First-principles data

Q: What does r²SCAN give for orthorhombic BaYCuSeS2 [Cmcm, No. 63]?
A: The ∂E_g/∂p is -2.1 meV/GPa, the theoretical bandgap volume deformation potential α_V is 0.10 eV, the theoretical direct band gap deformation potential ∂E_g,dir/∂ln V is -0.53 eV and the incompressibility K is 50.6 GPa.

Task: estimate the r²SCAN result for tetragonal Ac2O2Te [I4/mmm, No. 139].
Answer: ∂E_g/∂p 17.7 meV/GPa, theoretical bandgap volume deformation potential α_V -1.13 eV, theoretical direct band gap deformation potential ∂E_g,dir/∂ln V -0.96 eV and incompressibility K 64.3 GPa

Task: estimate the r2SCAN+U result for tetragonal CuCoAlO4 [P4122, No. 91].
Answer: ∂E_g/∂p -2.8 meV/GPa, theoretical bandgap volume deformation potential α_V 0.54 eV, theoretical direct band gap deformation potential ∂E_g,dir/∂ln V 0.50 eV, volume scaling exponent of the magnetic moment 0.26 and incompressibility K 198 GPa

Q: What does r2SCAN+U give for MgMn2O4 [Cc]?
A: The ∂E_g/∂p is 4.6 meV/GPa, the theoretical bandgap volume deformation potential α_V is -0.75 eV, the theoretical direct band gap deformation potential ∂E_g,dir/∂ln V is -0.76 eV, the volume scaling exponent of the magnetic moment is 0.23 and the incompressibility K is 164 GPa.
As measured, MgMn2O4 (tetragonal spinel, I41/amd) has a bulk modulus of 155.1 GPa (high-pressure synchrotron powder XRD).

Q: What does r²SCAN give for monoclinic CaCuAs2O7 [P21/c, No. 14]?
A: The ∂E_g/∂p is 7.5 meV/GPa, the theoretical bandgap volume deformation potential α_V is -0.60 eV, the theoretical direct band gap deformation potential ∂E_g,dir/∂ln V is -0.48 eV, the volume scaling exponent of the magnetic moment is 0.00 and the incompressibility K is 80.4 GPa.

Task: estimate the r2SCAN+rVV10 result for triclinic C6H12MgO14P2 [P-1, No. 2].
Answer: ∂E_g/∂p -118 meV/GPa, theoretical bandgap volume deformation potential α_V 2.87 eV, theoretical direct band gap deformation potential ∂E_g,dir/∂ln V 2.79 eV and incompressibility K 24.4 GPa

Task: estimate the r2SCAN+U result for triclinic SrZnFe(PO4)2 [P-1, No. 2].
Answer: ∂E_g/∂p 10.1 meV/GPa, theoretical bandgap volume deformation potential α_V -0.87 eV, theoretical direct band gap deformation potential ∂E_g,dir/∂ln V -0.91 eV, volume scaling exponent of the magnetic moment 0.01 and incompressibility K 86.3 GPa

Q: What does r2SCAN+rVV10 give for tetragonal BaAl2S4 [P4/nbm, No. 125]?
A: The ∂E_g/∂p is 22.2 meV/GPa, the theoretical bandgap volume deformation potential α_V is -0.82 eV, the theoretical direct band gap deformation potential ∂E_g,dir/∂ln V is -0.82 eV and the incompressibility K is 37.1 GPa.

Task: estimate the r2SCAN+rVV10 result for C14H11DyN2O11 [P-1] (remark: 4f levels left out).
Answer: ∂E_g/∂p -50.5 meV/GPa, theoretical bandgap volume deformation potential α_V 1.18 eV, theoretical direct band gap deformation potential ∂E_g,dir/∂ln V 0.75 eV and incompressibility K 23.4 GPa

Task: estimate the r²SCAN result for CaSnF6 [P312].
Answer: ∂E_g/∂p 48.6 meV/GPa, theoretical bandgap volume deformation potential α_V -1.44 eV, theoretical direct band gap deformation potential ∂E_g,dir/∂ln V -1.72 eV and incompressibility K 29.7 GPa

Q: What does r2SCAN+rVV10 give for Ge4SeS3 [Pm]?
A: The ∂E_g/∂p is 13.0 meV/GPa, the theoretical bandgap volume deformation potential α_V is -0.27 eV, the theoretical direct band gap deformation potential ∂E_g,dir/∂ln V is -0.12 eV and the incompressibility K is 21.0 GPa.

Q: What does r2SCAN+rVV10 give for orthorhombic C15H12S4 [P21212, No. 18]?
A: The ∂E_g/∂p is -90.1 meV/GPa, the theoretical bandgap volume deformation potential α_V is 1.05 eV, the theoretical direct band gap deformation potential ∂E_g,dir/∂ln V is 0.52 eV and the incompressibility K is 11.7 GPa.

Q: What does r²SCAN give for monoclinic YCuF5 [C2/c, No. 15]?
A: The ∂E_g/∂p is -14.4 meV/GPa, the theoretical bandgap volume deformation potential α_V is 1.16 eV, the theoretical direct band gap deformation potential ∂E_g,dir/∂ln V is 1.11 eV, the volume scaling exponent of the magnetic moment is 0.05 and the incompressibility K is 80.8 GPa.

Task: estimate the r²SCAN result for Ga5O7(OH) [P63mc].
Answer: ∂E_g/∂p 51.0 meV/GPa, theoretical bandgap volume deformation potential α_V -9.82 eV, theoretical direct band gap deformation potential ∂E_g,dir/∂ln V -9.82 eV and incompressibility K 193 GPa

Task: estimate the r²SCAN result for monoclinic La15GdO24 [C2, No. 5].
Answer: ∂E_g/∂p 4.2 meV/GPa, theoretical bandgap volume deformation potential α_V -0.51 eV, volume scaling exponent of the magnetic moment 0.02 and incompressibility K 120 GPa

Q: What does r²SCAN give for MgAl2O4 [P3m1]?
A: The ∂E_g/∂p is 45.5 meV/GPa, the theoretical bandgap volume deformation potential α_V is -9.07 eV, the theoretical direct band gap deformation potential ∂E_g,dir/∂ln V is -9.03 eV and the incompressibility K is 200 GPa.
Experimentally, MgAl2O4 (spinel, Fd-3m) has a bulk modulus of 197.9 GPa (298 K, adiabatic).